According to LDA+SOC, orthorhombic GeNbSi2Ta2Ti3 (space group Amm2, orthorhombic) has a computed bandgap energy of 0.00 eV.

At the HSE level, hexagonal GeS (germanium(II) sulfide) (space group P63mc, hexagonal) shows a computed bandgap energy of 0.35 eV. Experimentally, GeS (orthorhombic layered, Pnma) has a band gap of 1.69 eV (80 K, optical absorption).

According to GGA-PBEsol, a slab model of the (001) surface of Ta2TiW8 (thickness t ≈ 14 Å (ordered-cell indices)) has a computed bandgap energy of 0.00 eV.

According to HSE03, the (010) orthorhombic Co2Ga5La surface (space group Immm, orthorhombic) (6.8 Å thick) has a computed bandgap energy of 0.00 eV.

At the r²SCAN level, Nb5Mn4Ru (space group P4/mmm) shows a computed bandgap energy of 0.00 eV.

At the r²SCAN level, tetragonal LuTaO4 (lutetium orthotantalate) (space group I41/a, tetragonal) shows a computed bandgap energy of 4.80 eV.

According to HSE, the (110) tetragonal Ir8Ru surface (space group I4/mmm, tetragonal) (22.9 Å thick) has a computed bandgap energy of 0.00 eV.

At the HSEsol level, the (110) monoclinic NaPSe3 surface (space group C2/m, monoclinic) (12.0 Å thick) shows a computed bandgap energy of 2.25 eV.

According to HSE, the (100) orthorhombic AlLa3O surface (space group Cmcm, orthorhombic) (7.6 Å thick) has a computed bandgap energy of 0.00 eV.

According to N12, the (100) monoclinic Br4K2Sn surface (space group C2/m, monoclinic) (6.2 Å thick) has a computed bandgap energy of 2.81 eV.

According to HSE, a slab model of the (010) surface of Cu5Pd6Ta (~12 Å slab cut parallel to {110} of the tetragonal parent structure, with Ni occupying the outermost Cu sites) has a computed bandgap energy of 0.00 eV.

According to HISS+SOC, the (110) cubic IrNiScTi surface (space group F-43m, cubic) (10.9 Å thick) has a computed bandgap energy of 0.00 eV.

At the DFT-LDA level, AlB2-type MgB2 (space group P6/mmm) shows a computed bandgap energy of 0.00 eV. In the lab, it shows a band gap of 0 eV (a metal, no gap).

At the HSE level, the (001) tetragonal Cd4MgO5 surface (space group I4/m, tetragonal) (6.9 Å thick) shows a computed bandgap energy of 1.60 eV.

According to r²SCAN, monoclinic Pd8Sn3 (space group C2/m, monoclinic) has a computed bandgap energy of 0.00 eV.

At the HSE level, orthorhombic BaNiO4Sr (space group Cmcm, orthorhombic) shows a computed bandgap energy of 0.00 eV.